1. rhombohedral Bi (space group R-3m), (0001) surface, 11.6 Å film: WC (remark: doubtful) density of states within about 0.2 eV of the Fermi level 0.092 states/eV per atom
2. GaN: GLLB-SC calculated band gap 2.90 eV [measured: band gap 3.5 eV (wurtzite)]
3. MgCNi₃ (space group R3̄m), N substituting for C, 1 of 7 replaced: DFT-r2SCAN (remark: doubtful) density of states within about 0.4 eV of the Fermi level 0.635 states/eV per atom
4. NbPS(001) surface (space group Immm), film thickness 6.0 Å: DFT-r2SCAN work function 5.17 eV
5. ordered Ba₀.₅Sr₀.₅PtSb₃ (space group C2), neutral Sb monovacancy (site 2 of 3), relative to the pure elements, supercell of 30 atoms: DFT-PBE (remark: doubtful) formation energy 0.67 eV
6. ordered Hf₀.₅Zr₀.₅O₂ (space group P4̄m2), neutral Hf monovacancy, periodic cell with 24 atoms: HSE06@PBE calculated widest gap near the Fermi level 3.210 eV, calculated gap between filled and empty levels 1.569 eV, net spin moment of the cell 4 μB, largest spin moment on one atom 0.418 μB
7. ordered HfTe₀.₅Se₁.₅ (space group P3̄m1), ultrathin sheet, 1-layer slab: DFT-PBEsol (remark: doubtful) density of states within about 0.2 eV of the Fermi level 0.110 states/eV per atom
8. AlCo₂(112̄0) surface (space group P3̄m1), film thickness 5.9 Å: DFT-PBEsol work function 4.90 eV
9. rock-salt RbBr(110) surface, film thickness 12.1 Å: DFT (LDA) surface energy 0.34 J/m2
10. NiCo₂Si₆ (space group P3̄m1), Zn substituting for Ni, 1 of 4 replaced: DFT-PBE (remark: doubtful) density of states within about 0.4 eV of the Fermi level 0.214 states/eV per atom
11. baddeleyite-type TaNO: PBE0@PBE calculated widest gap near the Fermi level 3.938 eV, calculated gap between filled and empty levels 3.938 eV [measured: band gap 2.5 eV (approximate value)]
12. Al₂S₃ (space group R3̄c): DFT-PBEsol lattice constant a 6.024 Å, lattice constant c 16.30 Å
13. ilmenite CdTiO3 (space group R-3), (10-11) surface, 8.7 Å film: DFT-r2SCAN electron affinity 3.20 eV
14. ordered Cs₀.₇₅K₀.₂₅Cl (space group Im3̄m): DFT (LDA) electron effective mass 0.44 m_e
15. BiCuAu(100) surface (space group P4/nmm), film thickness 6.3 Å: DFT-PBEsol mean distance to the nearest neighbour 2.679 Å, distance between the film's outermost nuclei 4.408 Å, shortest distance between two atoms 2.591 Å
16. PbSi₁₁ (space group P3m1), B substituting for Si (site 5 of 11), 1 of 44 replaced: DFT-r2SCAN substitution energy 0.51 eV
17. ordered Ga₀.₈Al₀.₂P₀.₈As₀.₂ (space group Imm2): PET-OMat-S (machine-learned potential) formation energy -0.43 eV/atom
18. D019 ZrNi3 (space group P63/mmc), neutral Ni vacancy, 24-atom cell, Ni-rich: DFT-r2SCAN formation energy 1.62 eV
19. Al₂Ru(110) surface (space group I4/mmm), film thickness 4.4 Å: DFT-PBEsol mean distance to the nearest neighbour 2.558 Å, distance between the film's outermost nuclei 2.260 Å, shortest distance between two atoms 2.558 Å
20. TaTiGe₂Si₂(110) surface (space group F222), film thickness 6.3 Å: DFT-r2SCAN (remark: doubtful: it includes the strain energy of another functional's geometry) surface energy 1.75 J/m2
21. ordered Hg₀.₅Zn₀.₅Se₀.₅Te₀.₅ (space group R3m): SevenNet-l3i5 (machine-learned potential) shear modulus (Hill average) 15.13 GPa, Young's modulus (Hill average) 40.45 GPa, elastic constant C11 66.45 GPa, elastic constant C12 32.01 GPa, elastic constant C13 25.75 GPa, elastic constant C33 72.19 GPa
22. NiBaS₂(100) surface (space group P4/nmm), film thickness 8.7 Å: DFT-PBE surface energy 0.62 J/m2
23. TaNbW2 (space group P2/m), neutral Nb-on-W antisite, 32-atom cell, from the pure elements: DFT-r2SCAN formation energy 0.14 eV
24. AsPN₂F₄ (space group Cm), Si substituting for N (site 1 of 2), 1 of 6 replaced: HSE06@PBE (remark: doubtful) calculated widest gap near the Fermi level 1.782 eV